Computed values

At the GGA-PBEsol level, zinc-blende ZnS (remark: without LO-TO splitting) shows a highest Γ-point phonon frequency of 280 cm^-1. Experiment gives it a highest zone-centre phonon of 277 cm⁻¹ (Raman scattering at room temperature).